Computed values

Within r2SCAN+rVV10, V2ClI5 (Amm2, No. 38) is found to have an E_form of -1.08 eV atom⁻¹.
Within DFT (PBEsol), rokühnite (H4FeO2Cl2) (+1.5% uniaxial strain along [001]) (remark: doubtful) is found to have a strain-induced change in total energy of 0.179 meV per atom.
Within DFT-LDA, GaB4P4Sb (Imm2, No. 44) is found to have a near-Fermi-level density of states (DOS, window half-width ≈ 0.2 eV) of 0.037 states/eV per atom.
Cd2SeTe (P-4m2, No. 115) was studied in r2SCAN meta-GGA, where its transverse sound velocity vt of the polycrystalline aggregate equals 1.610 km s⁻¹ and its θD from elastic constants equals 169.9 K.
Fe2NiPd (P4/mmm, No. 123) was studied in r2SCAN meta-GGA, where its atomic volume equals 12.5 Å³/atom.
AlGa3S4Br4 (Cm, No. 8) (on the lattice of AlGa3S4I4) was studied in GW (G0W0 from r2SCAN), where its calculated direct band gap equals 4.753 eV.
Within BEEF-vdW, BaV3O8 (C2/m) (-1% biaxial strain in the (001) plane) is found to have a spin polarisation in the vicinity of the Fermi level of 90.81 % and a maximum spin magnetic moment on a single atom of 0.859 μB.
Au5Zn3 (P4/mmm, No. 123) (+0.5% biaxial strain in the (001) plane) was studied in HSE03+SOC, where its near-Fermi-level density of states (DOS, window half-width ≈ 0.2 eV) equals 0.194 states/eV per atom.
Within DFT-LDA, Cd3S2Se (R3m, No. 160) is found to have an E_form of -0.62 eV atom⁻¹.
Within mBJ, HfTi3O8 (Cm, No. 8) (+2% biaxial strain in the (100) plane, other dimensions held) is found to have a calculated band-gap energy of 3.25 eV.
Sn3GeO8 (Immm) was studied in B3PW91, where its strong-absorption edge at α = 10 × 10⁴ cm⁻¹ equals 5.186 eV, its optical reflectivity at a wavelength of 589 nm equals 9.775 %, its refractive index at 589 nm equals 1.910, its extinction coefficient k at 589 nm equals 0.000, its refractive index at 193 nm equals 2.102 and its extinction coefficient k at 193 nm equals 0.291.
Within DFT (PBEsol), Hf2Ni2Au (P4/mbm, No. 127) (-3% biaxial strain in the (100) plane, other dimensions held) is found to have a near-Fermi-level density of states (DOS, window half-width ≈ 0.2 eV) of 0.480 states/eV per atom, a strain-induced change in total energy of 38.05 meV per atom and a mean in-plane stress σ∥ (positive = tensile) of -14.16 GPa.
Au2NiSn (P4/mmm, No. 123) was studied in TM, where its atomic volume equals 16.9 Å³/atom.
CsAlSe2 (Immm, No. 71) (at 8 GPa) was studied in DFT-LDA, where its atomic volume equals 24.5 Å³/atom.
Within DFT (PBEsol), Ba4W2SO7 (C2/m, No. 12) (remark: without LO-TO splitting) is found to have a maximum zone-center phonon frequency (no LO-TO splitting) of 656 cm-1.
Within r2SCAN meta-GGA, CuSnCl3 (Pm, No. 6) (remark: without LO-TO splitting) is found to have a maximum zone-center phonon frequency (no LO-TO splitting) of 274 cm-1.
δ-Pd2Al3 (P-3m1, No. 164) was studied in WC (remark: doubtful: it includes the strain energy of another functional's geometry), where its E_form equals -0.80 eV atom⁻¹.
Within r2SCAN meta-GGA, Al7P2As3Sb2 (Cm, No. 8) is found to have an E_form of -0.52 eV atom⁻¹.
Within HSE06 hybrid DFT, Ba2PrRuO6 (P4/mmm, No. 123) (+4.5% uniaxial strain along [100]) is found to have a maximum spin magnetic moment on a single atom of 1.510 μB. In experiments on unstrained Ba2PrRuO6 (P21/c), the ordered moment is 2.2 μB (powder, for Pr, 7 K, neutron diffraction).
Within rVV10, ZrHfSe2Te2 (P2/m) is found to have an atomic volume of 28.8 Å³/atom.
In6NP4As (P3m1, No. 156) was studied in rSCAN, where its atomic volume equals 24.3 Å³/atom.
Within PET-OMat-S (machine-learned potential), TiCoNi2Ge2 (P4mm, No. 99) (remark: doubtful: the cell is unstable against strain in DFT) is found to have a compression modulus of 141 GPa.
Nb2MoO8 (Cmm2, No. 35) (on the lattice of V2MoO8) was studied in r2SCAN meta-GGA, where its hole eff. mass (directional harmonic avg.) equals 2.213 m₀ and its median of the optical transition energies equals 6.600 eV.
Sc2Zr2Se3S3 (Pm, No. 6) was studied in r2SCAN+SOC (remark: doubtful), where its near-Fermi-level density of states (DOS, window half-width ≈ 0.2 eV) equals 0.267 states/eV per atom.
ScCu2TaO6 (R3, No. 146) was studied in PET-OMat-S (machine-learned potential), where its lowest zone-center optical phonon frequency (negative if imaginary) equals -172.5 cm-1.
Within r2SCAN meta-GGA, Hf6AlGaN (F-43m, No. 216) is found to have an E_form of -0.61 eV atom⁻¹.
Within r2SCAN+D3(BJ), VS2H (R3m, No. 160) (+1% uniaxial strain along [1-100]) is found to have a calculated band-gap energy of 0.96 eV.
Within SevenNet-0 (machine-learned potential), CaLa2O4 (Fd-3m, No. 227) is found to have a lowest zone-center optical phonon frequency (negative if imaginary) of 48.09 cm-1.
Within DFT (PBEsol), Sc3CoGa3Ge2 (P-62m, No. 189) is found to have an E_form of -0.74 eV atom⁻¹.
TiNi3Ge2 (P63/mmc, No. 194) (-2.4% uniaxial strain along [0001]) was studied in r2SCAN meta-GGA, where its mean transverse normal strain equals 0.583 %.
Mo2Zn2C (P63/mmc, No. 194) was studied in AM05, where its calculated band-gap energy equals 0.00 eV.
Within r2SCAN+SOC, Hf2NbMo3 (R-3m, No. 166) (-1% biaxial strain in the (0001) plane) is found to have a near-Fermi-level density of states (DOS, window half-width ≈ 0.2 eV) of 0.561 states/eV per atom.